LDA gives MgZrBi2 (R-3m) a density of states within about 0.2 eV of the Fermi level of 0.454 states/eV per atom and a mean Fermi velocity of 4.896 10⁵ m/s.
As measured, Mg3P2O8 (P21/c) has a volume of 12.18 Å³/atom (diffraction). SevenNet-0 (machine-learned potential) predicts that farringtonite Mg3P2O8 (P21/c) has a volume of 12.7 Å³/atom.